Simulation summary

* Mo: DFT-LDA volume 15.1 Å³ per atom; vs experimental value: volume 15.58 Å³/atom (diffraction)
* cubic ordered Au$_2$Te$_{0.0625}$S$_{0.9375}$ in P-43m, cubic: B3LYP volume 26.9 Å³ per atom
* trigonal InAl$_{35}$As$_{36}$ in P-3m1, trigonal, no spin: r2SCAN meta-GGA volume 18.2 Å³ per atom
* tetragonal FePd$_4$ in I4/m, tetragonal: r2SCAN meta-GGA volume 14.6 Å³ per atom
* Ca16SnMo15O48 in P-1: r2SCAN+U volume 12.0 Å³ per atom
* tetragonal Mn$_2$Ru$_3$Al$_6$ in I4/mmm, tetragonal: r2SCAN meta-GGA volume 13.6 Å³ per atom
* Cu2MgSnTe4 in I-42m: r2SCAN+rVV10 volume 29.5 Å³ per atom
* Li3WO4 in P2/c: r2SCAN meta-GGA volume 8.9 Å³ per atom